First-principles data

compound, space group, theory, result, experiment
Na2BrCl, P4/mmm, PBE, Voigt–Reuss–Hill shear modulus 12.53 GPa; modulus of elasticity (Hill average) 31.45 GPa; mixing enthalpy with respect to Fm3̄m NaCl and Fm3̄m NaBr 11.20 meV atom⁻¹; Poisson's ratio (Hill) 0.255; polycrystalline P-wave velocity 3.792 km s⁻¹; polycrystalline transverse sound velocity 2.174 km s⁻¹, -
Mg₂GeSiN₄, Pc, PET-OMAD-S (machine-learned potential), Voigt–Reuss–Hill shear modulus 92.26 GPa; modulus of elasticity (Hill average) 232.6 GPa; Poisson's ratio (Hill) 0.260; polycrystalline P-wave velocity 8.657 km s⁻¹; polycrystalline transverse sound velocity 4.928 km s⁻¹; θD from the mean sound velocity 728.5 K, -
SnMg₂Li, Cm, PET-OMat-S (machine-learned potential), Voigt–Reuss–Hill shear modulus 16.25 GPa; modulus of elasticity (Hill average) 41.62 GPa; Poisson's ratio (Hill) 0.281; polycrystalline P-wave velocity 4.041 km s⁻¹; polycrystalline transverse sound velocity 2.232 km s⁻¹; θD from the mean sound velocity 263.5 K, -
chalcopyrite GaAgTe₂, -, WC, Voigt–Reuss–Hill shear modulus 15.59 GPa; modulus of elasticity (Hill average) 42.52 GPa; C11 67.24 GPa; C12 47.74 GPa; C13 44.50 GPa; C33 61.29 GPa, -
AlFeMo, I4mm, EAM (force field), Voigt–Reuss–Hill shear modulus 36.74 GPa; modulus of elasticity (Hill average) 98.66 GPa; C11 184.3 GPa; C12 102.1 GPa; C13 101.8 GPa; C33 92.51 GPa, -
TaHfSi, Fmmm, SevenNet-l3i5 (machine-learned potential), Voigt–Reuss–Hill shear modulus 72.26 GPa; modulus of elasticity (Hill average) 191.2 GPa, -
fcc Ir, -, PET-OMat-S (machine-learned potential), Voigt–Reuss–Hill shear modulus 214.3 GPa; modulus of elasticity (Hill average) 529.8 GPa; C11 558.3 GPa; C12 222.5 GPa; C44 252.3 GPa; Poisson's ratio (Hill) 0.236, "shear modulus 214 GPa, Young's modulus 515 GPa (fcc), C11 600 GPa (fcc, single crystal, 298 K), C12 242 GPa (single crystal, 300 K), C44 256 GPa (single crystal, 300 K), Poisson's ratio 0.26"
SnSi₂Ge₃, I4̄m2, PBEsol, Voigt–Reuss–Hill shear modulus 46.00 GPa; modulus of elasticity (Hill average) 113.4 GPa; C11 139.6 GPa; C12 24.03 GPa; C13 47.76 GPa, -
Cd₄Mg₄S₄Te₃Se, Imm2, PET-OMAD-S (machine-learned potential), Voigt–Reuss–Hill shear modulus 14.23 GPa; modulus of elasticity (Hill average) 38.79 GPa; maximum zone-centre vibrational frequency of the computational cell 327.4 cm⁻¹; mixing enthalpy with respect to Pmm2 MgCdSSe and Pmm2 MgCdSTe 5.238 meV atom⁻¹, -
Zn2SnGeN4, Pc, PET-OMAD-S+D3(BJ) (machine-learned potential), Voigt–Reuss–Hill shear modulus 76.81 GPa; modulus of elasticity (Hill average) 199.2 GPa; Poisson's ratio (Hill) 0.297; polycrystalline P-wave velocity 6.403 km s⁻¹; polycrystalline transverse sound velocity 3.441 km s⁻¹; θD from the mean sound velocity 498.2 K, -
SnGeO₄, Cmmm, PBEsol, Voigt–Reuss–Hill shear modulus 94.04 GPa; modulus of elasticity (Hill average) 241.1 GPa, -
In₄AsP₃, P4̄3m, MACE-MPA-0 (machine-learned potential), Voigt–Reuss–Hill shear modulus 26.32 GPa; modulus of elasticity (Hill average) 69.59 GPa; mixing enthalpy with respect to F4̄3m InAs and F4̄3m InP 0.391 meV atom⁻¹; Poisson's ratio (Hill) 0.322; empirically predicted hardness HV 3.975 GPa; polycrystalline P-wave velocity 4.589 km s⁻¹, -